DFT results

With r²SCAN, we obtain for monoclinic Ni₅In₄Sn in Cm, monoclinic a formation enthalpy of -0.02 eV per atom. With MS2, we obtain for fluorite-type PtSn₂ a formation enthalpy of -0.53 eV per atom. With GGA-PBE, we obtain for normal spinel Mg₂SnO₄ (remark: doubtful: it includes the strain energy of another functional's geometry) a formation enthalpy of -2.28 eV per atom. With PET-OMat-S (machine-learned potential), we obtain for monoclinic ZrSnSe₄ in P2/m, monoclinic (remark: doubtful: it includes the strain energy of another functional's geometry) a formation enthalpy of -0.78 eV per atom. Calculations on IrInBi in F-43m with LDA yield a formation enthalpy of -0.03 eV per atom. Calculations on In6As5N in P31m with AM05 (remark: doubtful: it includes the strain energy of another functional's geometry) yield a formation enthalpy of -0.11 eV per atom. With optB86b-vdW, we obtain for monoclinic HfNbV₂O₈ in P2, monoclinic (spins ferromagnetic) (remark: doubtful: it includes the strain energy of another functional's geometry) a formation enthalpy of -2.89 eV per atom. With GGA-PBEsol, we obtain for NbNO5 in P4/nmm a formation enthalpy of -1.23 eV per atom. Calculations on AlB2-type CrB2 in P6/mmm with GGA-PBEsol (remark: not the ground state) yield a formation enthalpy of -0.37 eV per atom. As measured, it has a formation enthalpy of -130 kJ/mol (298 K). Calculations on PbSi2Ge3 in I-4m2 with MACE-MPA-0 (machine-learned potential) yield a formation enthalpy of 0.16 eV per atom. Calculations on orthorhombic Ba₃B₂P₄ in P2₁2₁2₁, orthorhombic with PET-OMat-S (machine-learned potential) yield a formation enthalpy of -0.71 eV per atom. Calculations on monoclinic Pb₃Ti₂SnO₉ in Pm, monoclinic with MACE-MPA-0 (machine-learned potential) yield a formation enthalpy of -2.16 eV per atom. With r²SCAN, we obtain for orthorhombic Nb₂CN in Imma, orthorhombic a formation enthalpy of -0.97 eV per atom. With GGA-PBE, we obtain for orthorhombic ordered Sn₀.₇₅Si₀.₂₅O₂ in Cmmm, orthorhombic a formation enthalpy of -1.81 eV per atom. Calculations on MgCu2-type SrAl₂ with PET-OMat-S (machine-learned potential) yield a formation enthalpy of -0.27 eV per atom. Calculations on rhodplumsite (Rh₃Pb₂S₂) with optB88-vdW yield a formation enthalpy of -0.45 eV per atom. Calculations on Hf2Zr2SnS10 in P-3m1 with r²SCAN+rVV10 (remark: doubtful: it includes the strain energy of another functional's geometry) yield a formation enthalpy of -1.61 eV per atom. With r²SCAN, we obtain for orthorhombic MoSiO₄ in Cmmm, orthorhombic (remark: doubtful: it includes the strain energy of another functional's geometry) a formation enthalpy of -2.45 eV per atom. Calculations on orthorhombic Cr₃PtAsP in Pmc2₁, orthorhombic with GGA-PBE yield a formation enthalpy of -0.19 eV per atom. Calculations on hexagonal ZnS in P6₃mc, hexagonal (started as P63mc (form 1)) with WC (remark: doubtful: the k-mesh, or the interpolation on it, may be too coarse) yield a formation enthalpy of -0.83 eV per atom. Experimentally, ZnS (zincblende, F-43m) has a formation enthalpy of -206 kJ/mol (298.15 K). With PBE+D3(BJ), we obtain for TaTi3Se8 in P-3m1 a formation enthalpy of -1.04 eV per atom. Calculations on tetragonal Hf₂VC₃ in I4/mmm, tetragonal with GGA-PBEsol yield a formation enthalpy of -0.71 eV per atom. With LDA, we obtain for CsCl-type AuMg a formation enthalpy of -0.63 eV per atom. With GGA-PBE, we obtain for monoclinic Au₂Cu₃NiSn₂ in Pm, monoclinic a formation enthalpy of -0.03 eV per atom. With r²SCAN+rVV10, we obtain for orthorhombic Pb₃ZrSn₂O₉ in Cmmm, orthorhombic (remark: doubtful: it includes the strain energy of another functional's geometry) a formation enthalpy of -2.04 eV per atom. With PW91, we obtain for beta-Si₃N₄ (started as P63) (remark: doubtful: it includes the strain energy of another functional's geometry) a formation enthalpy of -1.05 eV per atom. Experiment gives Si3N4 (P63/m) a formation enthalpy of -828 kJ/mol (powder, 298.15 K, fluorine combustion calorimetry). Calculations on ZrTiN2 in P-6m2 with rSCAN (remark: doubtful: it includes the strain energy of another functional's geometry) yield a formation enthalpy of -1.86 eV per atom. With LDA, we obtain for monoclinic ordered NiSi₀.₂₅Ge₀.₇₅ in Pm, monoclinic a formation enthalpy of -0.39 eV per atom. Calculations on hexagonal WTiS₂Se₂ in P6̄m2, hexagonal with PBE+D3(BJ) yield a formation enthalpy of -0.92 eV per atom. Calculations on monoclinic Fe₃Pt₂Pd₃Mn₄ in P2/m, monoclinic with PET-OMat-S (machine-learned potential) (remark: not the ground state) yield a formation enthalpy of -0.09 eV per atom. Calculations on hexagonal ordered GaSe₀.₅S₀.₅ in P6̄m2, hexagonal with PET-OMAD-S+D3(BJ) (machine-learned potential) yield a formation enthalpy of -0.62 eV per atom. Calculations on tetragonal LaYAl₂O₆ in I4̄2m, tetragonal with BLYP (remark: doubtful: it includes the strain energy of another functional's geometry) yield a formation enthalpy of -3.43 eV per atom.